Simulation summary

tetragonal ordered Cs0.5Na0.5PbBr3 (P4/mmm), under an applied pressure of 3 GPa
functional: DFT (PBEsol)
mean atomic volume: 35.8 A^3/atom

tetragonal Al2LaO6Y (I-42m), [100] axis strained uniaxially by +0.8%
functional: PET-OMat-S (machine-learned potential)
mean atomic volume: 10.8 A^3/atom

monoclinic CdPbTe2 (C2/m), -1% isotropic strain within the (001) plane
functional: MACE-MPA-0 (machine-learned potential)
mean atomic volume: 31.6 A^3/atom

monoclinic ordered Cd0.75Zn0.25S (Pm), +1% isotropic strain within the (001) plane
functional: Stillinger-Weber (force field)
mean atomic volume: 23.8 A^3/atom

trigonal NbS4Te4W3 (P3m1)
functional: PBE+D3(BJ)
mean atomic volume: 20.8 A^3/atom

hexagonal Co6LiP4 (P-6m2)
functional: DFT (LDA)
mean atomic volume: 10.6 A^3/atom

tetragonal ordered HfSn0.5Si0.5O4 (I-4m2), -4.5% isotropic strain within the (110) plane
functional: DFT (r2SCAN)
mean atomic volume: 11.4 A^3/atom

tetragonal AgAl5MoW (P4/mmm)
functional: EAM (force field)
mean atomic volume: 17.0 A^3/atom

monoclinic Ge2Se3Sn4Te3 (P2/m), under an applied pressure of 4 GPa
functional: DFT (LDA)
mean atomic volume: 24.9 A^3/atom

hexagonal CuMg4P3 (P-6m2), under an applied pressure of 1 GPa
functional: DFT (r2SCAN)
mean atomic volume: 18.4 A^3/atom

rhombohedral ordered Mg0.6Zn0.4O (R-3m)
functional: DFT (PBE)
mean atomic volume: 9.8 A^3/atom

cubic ordered AlAs0.25P0.75 (P-43m)
functional: GFN1-xTB (tight binding)
mean atomic volume: 21.4 A^3/atom

trigonal CoFeMn (P3m1), [11-20] axis strained uniaxially by +2.4%
functional: MEAM (force field)
mean atomic volume: 11.8 A^3/atom

TiO2(B) (C2/m), +3.6% uniaxial strain along [001]
functional: GFN1-xTB (tight binding)
mean atomic volume: 10.7 A^3/atom
experiment: unstrained TiO2 (P42/mnm): volume = 10.39 Å³/atom (300 K, diffraction)

orthorhombic Ba2CrCuF8 (Fmmm), +0.75% isotropic strain within the (100) plane
functional: PET-OMat-S (machine-learned potential)
mean atomic volume: 17.5 A^3/atom

orthorhombic AlAs6B5 (Amm2), under an applied pressure of 2 GPa
functional: PBE+D3(BJ)
mean atomic volume: 17.4 A^3/atom

Au4AgIn2Sn (Pmm2)
functional: DFT (r2SCAN)
mean atomic volume: 20.7 A^3/atom

magnesium metagermanate ilmenite
functional: PET-MAD-S 1.6 (machine-learned potential)
mean atomic volume: 9.7 A^3/atom
experiment: volume = 9.67 Å³/atom (diffraction)

zircon-type ZrSiO4, +1.5% isotropic strain within the (001) plane
functional: rigid-ion Morse (force field)
mean atomic volume: 11.2 A^3/atom
experiment: unstrained ZrSiO4 (I41/amd): volume = 10.94 Å³/atom (diffraction)

orthorhombic Se5TaV (Cmcm), under an applied pressure of 6 GPa
functional: rev-vdW-DF2
mean atomic volume: 26.4 A^3/atom

MnP-type NiSi (Pnma)
functional: PET-OMAD-S (machine-learned potential)
mean atomic volume: 11.8 A^3/atom
experiment: volume = 12.09 Å³/atom (diffraction)

tetragonal Be2CdGe2 (P4/nmm)
functional: WC
mean atomic volume: 15.4 A^3/atom

tetragonal Fe4MnP2Si (I4/mcm)
functional: DFT (PBE)
mean atomic volume: 11.3 A^3/atom

Janus SSeSn (P3m1), under an applied pressure of 1.5 GPa
functional: PBE+D3(BJ)
mean atomic volume: 23.0 A^3/atom